First-principles data

As measured, unstrained Ni2ZrSi2 (I4/mmm) has a = 3.75, c = 9.68 Å (diffraction). At the DFT (r2SCAN) level, Ni₂ZrSi₂ (#139) (+1.5% uniaxial strain along [001]) shows a lattice constant a of 3.730 Å, a lattice constant c of 9.786 Å, a density of 6.459 g/cm³, a mean distance to the nearest neighbour of 2.385 Å, a shortest distance from Zr to its first shell of neighbours of 2.886 Å and a longest distance from Zr to its first shell of neighbours of 3.076 Å. At the HISS level, Ga₄ScLuS₈ (#12) shows a volume of 20.4 Å³ per atom. According to BLYP, YBaF₅ (#123) (-0.75% biaxial strain in the (001) plane) has an energy relative to the unstrained cell of 0.964 meV/atom and a mean in-plane stress, positive in tension of -1.402 GPa. At the hybrid DFT (HSE06) level, Ni₂ReTi₃ (#123) shows a bulk modulus of 195 GPa. According to HSEsol, GaRuZn (#63) has a density of states within about 0.2 eV of the Fermi level of 0.291 states/eV per atom. At the DFT-PBEsol level, GaHf₂ (#139) (on the lattice of Ti2Ga) shows a resistivity times mean free path, ρλ (in the basal plane) of 7.727 10⁻¹⁶ Ω m² and a resistivity times mean free path, ρλ (along c) of 16.69 10⁻¹⁶ Ω m². At the PET-OMat-S (machine-learned potential) level, AlBN2 (R3m) (+1.5% uniaxial strain along [0001], other dimensions held) shows an energy relative to the unstrained cell of 3.807 meV/atom and a uniaxial stress, positive in tension of 9.808 GPa. At the SevenNet-0 (machine-learned potential) level, HfTaNbC3 (Imm2) (-1.5% uniaxial strain along [100]) (remark: without LO-TO splitting) shows a highest zone-center phonon frequency of 575 cm⁻¹.